Calculated properties

According to DFT-HSE06, Na2Ge2O5 (C2/m) has a computed lowest direct band-gap energy E_dir of 3.947 eV.
According to CAM-B3LYP, RbInS2 (rubidium indium sulfide) (I4/mcm, #140) (at the lattice parameters of KInS2) has a computed lowest direct band-gap energy E_dir of 6.059 eV.
At the GW (G0W0@PBE) level, beta-NaS (+3% biaxial (0001) strain at constant perpendicular cell length) shows a computed lowest direct band-gap energy E_dir of 3.041 eV.
At the GW (G0W0@r²SCAN) level, AgGaSe2 (silver gallium selenide) (P-4m2, #115) (+1.6% [110] uniaxial strain) shows a computed lowest direct band-gap energy E_dir of 0.802 eV. When unstrained AgGaSe2 (I-42d) is measured, the band gap is 1.8 eV.
At the DFT-HSE06 level, Al3As2Sb (I-4m2, #119) shows a computed lowest direct band-gap energy E_dir of 1.881 eV.
According to PBEsol+SOC, ThNF (R-3m, #166) (biaxially strained by +2.25% in the (0001) plane) has a computed lowest direct band-gap energy E_dir of 2.158 eV. Experiment gives unstrained ThNF (R-3m) a band gap of 3.0 eV (approximate experimental value).
At the r²SCAN+rVV10 level, CdCu2SiTe3Se (Cm, #8) shows a computed lowest direct band-gap energy E_dir of 0.637 eV.
According to DFT-HSE06, GaInO3 II (+1.6% biaxial (11-20) strain at constant perpendicular cell length) has a computed lowest direct band-gap energy E_dir of 3.183 eV. When unstrained GaInO3 (β-Ga2O3 type, C2/m) is measured, the band gap is 3.3 eV (approximate).
According to GW (G0W0@HSE06), LiBaSb (lithium barium antimonide) (P63/mmc, #194) has a computed lowest direct band-gap energy E_dir of 1.781 eV.
According to DFT-HSE06, SrCa4CdS6 (strontium calcium cadmium sulfide) (C2/m, #12) has a computed lowest direct band-gap energy E_dir of 3.699 eV.
At the DFT-r2SCAN level, GaBa2O3Br (P4/nmm, #129) shows a computed lowest direct band-gap energy E_dir of 2.632 eV.
According to DFT-HSE06, PbK2STe (P21/m, #11) (shear strain of +2.4% between the [100] and [010] directions) has a computed lowest direct band-gap energy E_dir of 1.911 eV.
According to MVS, Be2CuInS4 (beryllium copper indium sulfide) (I-42m, #121) (at the lattice parameters of Be2CuGaS4) has a computed lowest direct band-gap energy E_dir of 2.847 eV.
According to GLLB-SC, InGaAl2N4 (C2/m) (at 8 GPa) has a computed lowest direct band-gap energy E_dir of 4.350 eV.
According to DFT-HSE06, InGa3P2As2 (P-4m2) has a computed lowest direct band-gap energy E_dir of 1.523 eV.
At the DFT-HSE06 level, SiGeO4 (P1) (-0.5% biaxial strain in the (100) plane) shows a computed lowest direct band-gap energy E_dir of 6.465 eV.